First-principles data

formula; symmetry; case; theory; result; lab value
Sc2V2GeSi; P4mm; +2% uniaxial strain along [100]; PBEsol; "density of states N(E) averaged over approximately EF ± 0.2 eV 0.990 states/eV per atom; near-EF spin polarization 0.90 %; largest on-site spin moment 0.133 Bohr magnetons"; -
ordered In₀.₅Ga₀.₅N; P4̄m2, No. 115; -; HSE06@PBE; computed band-gap energy 1.1 eV; In0.5Ga0.5N (alloy, wurtzite, P63mc): band gap 1.75 eV (film, 295 K, optical absorption)